{"compound": "Zn2SnSi2O8", "space_group": "C2/m", "system": "neutral Zn-on-Si antisite, 26-atom cell, from the pure elements", "method": "PET-OMat-S (machine-learned potential)", "ΔEf [eV]": 5.73}
{"compound": "Ge3 Nb2 Zr3", "space_group": "P6_3/mcm", "system": "Sn substitutional on Ge (Sn_Ge), 1 in every 12 substituted", "method": "r2SCAN meta-GGA", "unit-cell parameter a [angstrom]": 7.967, "unit-cell edge length c [angstrom]": 5.463, "average nearest-neighbor distance at the 11-coordinate dopant site [angstrom]": 2.951, "change in cell volume per atom [%]": 1.234}
{"compound": "Al2 Ge1 Mg1 N4", "space_group": "I-42m", "system": "(100) surface, 9.0 Å thick film", "method": "r2SCAN+SOC", "remark": "doubtful: it includes the strain energy of another functional's geometry", "specific surface energy [J m-2]": 3.83}
{"compound": "ordered Cd0.5Hg0.5Te", "space_group": "P3m1", "system": "(11-20) surface, 9.2 Å thick film", "method": "HSE03", "calculated minimum direct energy gap [eV]": 1.681}
{"compound": "Ti2PSe2", "space_group": "R-3m", "system": "sheet, 2 layers", "method": "HISS", "remark": "doubtful", "work function φ [eV]": 5.43}
{"compound": "ScCoC2", "space_group": "P4/nmm", "method": "HSE06 hybrid DFT", "mean density of states in a window of roughly ±0.2 eV centred on EF [states/eV per atom]": 0.091}
{"compound": "Ca4FeO5", "space_group": "I4/m", "system": "(100) surface, 7.3 Å film", "method": "DFT (PBEsol)", "specific surface energy [J m-2]": 0.95}
{"compound": "Cu1 Pd1 Sn2", "space_group": "P-3m1", "system": "neutral antisite Cu on the Pd sublattice (Cu_Pd), 36-atom host supercell, chemical potentials taken from the elemental phases", "method": "HSE06 hybrid DFT", "remark": "doubtful: it includes the strain energy of another functional's geometry", "ΔEf [eV]": 1.29}
{"compound": "ordered Mg0.5Zn0.5SiP2", "space_group": "I-4", "system": "Sn substitutional on P (Sn_P), 1 in every 16 substituted", "method": "BEEF-vdW", "total magnetization of the cell [μB]": 0.999, "largest atomic spin magnetic moment [μB]": 0.272}
{"compound": "Al4 Co1 Fe2", "space_group": "I4/mmm", "system": "Sn substitutional on Al (Sn_Al), 1 in every 16 substituted", "method": "HSE06 hybrid DFT", "remark": "doubtful: the average over energy may be far from the value at the Fermi level itself, and can even change the other way", "mean density of states in a window of roughly ±0.4 eV centred on EF [states/eV per atom]": 0.233}
{"compound": "Ag1 Ni2 Si1", "system": "(110)-oriented film, thickness ≈ 8 Å, indices referred to the ordered cell", "method": "HSE06 hybrid DFT", "calculated band gap Eg [eV]": 0.00}
{"compound": "Ag4 Ge8 Hf1 Nb3", "space_group": "I4mm", "method": "PET-OMat-S (machine-learned potential)", "arithmetic mean of the Voigt and Reuss shear moduli [GPa]": 42.28, "VRH Young's modulus [GPa]": 112.8, "largest normal-mode wavenumber at the simulation cell's Brillouin-zone center [1/cm]": 221.8, "mixing energy relative to HfAgGe2 and NbAgGe2 in the P4/nmm structure [meV/atom]": 4.265, "Poisson's ratio νH in the Hill approximation": 0.334, "longitudinal sound velocity vl (polycrystalline) [km/s]": 4.406}
{"compound": "K1 La1 S2", "space_group": "R-3m", "system": "(11-20) surface, 12.7 Å thick film", "method": "HSE06 hybrid DFT", "calculated band gap Eg [eV]": 3.26, "experiment": "K1 La1 S2 (R-3m): band gap = 3.82 eV (doped, band edge in photoluminescence excitation)"}
{"compound": "Ge1 O1 Sc1", "space_group": "P4/nmm", "system": "(100) surface, 7.4 Å thick film", "method": "r2SCAN meta-GGA", "mean density of states in a window of roughly ±0.2 eV centred on EF [states/eV per atom]": 0.293}
{"compound": "Ag2 La6 Zn1", "space_group": "P-3m1", "system": "(11-20) surface, 10.9 Å thick film", "method": "HSE06 hybrid DFT", "calculated band gap Eg [eV]": 0.00}
{"compound": "Au1 Pt2 Y3 Zn3", "space_group": "P31m", "system": "Mn substitutional on Pt (Mn_Pt), 1 in every 6 substituted", "method": "DFT (PBEsol)", "mean density of states in a window of roughly ±0.4 eV centred on EF [states/eV per atom]": 0.686, "near-EF spin polarization [%]": -6.57, "total magnetization of the cell [μB]": 2.5, "largest atomic spin magnetic moment [μB]": 3.009}